According to DFT (PBEsol), HfZr2N3 (P21/m) has a cell volume per atom of 11.7 Å3/atom.
According to r2SCAN meta-GGA, CaFe3O5 (Cmcm) has a density of states within about 0.4 eV of the Fermi energy of 0.299 states/eV per atom, a spin polarization near the Fermi level of -98.59 % and a largest local spin magnetic moment μ_spin of 4.013 μ_B. Experiment gives CaFe3O5 (Cmcm) an ordered moment of 4.124 μB (for Fe, 5 K, neutron powder diffraction).